Simulation summary

Formula	Space group	measured	Method	Volume [Å³ per atom]
Nb3Au2	I4/mmm	volume = 17.34 Å³/atom (diffraction)	DFT (PBEsol)	17.3
Ga6AuCa	P4/mmm, no. 123	-	DFT (r2SCAN)	19.5
Ge3Sn4C3	R3m, no. 160	-	DFT (r2SCAN)	19.3
Zn2Cd5Te7	R3m, no. 160	-	Stillinger-Weber (force field)	32.2